DFT results

We ran PBEsol on the (10-10) surface plane of AlCu (R-3m) (t_film = 4.0 Å) (remark: doubtful: it includes the strain energy of another functional's geometry) and found that its surface energy is 1.5 J/m2.
We ran PBE+D3+SOC on an atomically thin sheet of Sn2Ge2SeS7 (remark: doubtful: it includes the strain energy of another functional's geometry) and found that its enthalpy of formation is -0.3 eV atom⁻¹.
When BaCa3Ti4O12 (Im-3m) is calculated with PBEsol+U (remark: doubtful), the directional harmonic mean hole mass ⟨1/m_h*⟩⁻¹ is 1.119 m₀.
We ran GFN1-xTB (tight binding) on an atomically thin sheet of boron nitride and found that its in-plane ⟨Y_2D⟩ is 261.4 N/m.
We ran PBE on the (100) surface plane of SiGeO4 (Cmmm) (t_film = 12.3 Å) and found that its surface energy is 1.0 J/m2.
We ran SevenNet-0 (machine-learned potential) on β-Li2SO4 (P21/c) and found that its average volume per atom is 12 A^3/atom. Experimentally, it has a volume of 11.70 Å³/atom (diffraction).
We ran rev-vdW-DF2 on BaSnPCl (R3m) and found that its enthalpy of formation is -1.2 eV atom⁻¹.
We ran r2SCAN on a neutral Zn vacancy in ZnIn2Se4 (I-4) (under -1% of biaxial strain in the (001) plane, 35-atom cell, from the pure elements) (remark: doubtful: it includes the strain energy of another functional's geometry) and found that its formation energy is 3.6 eV.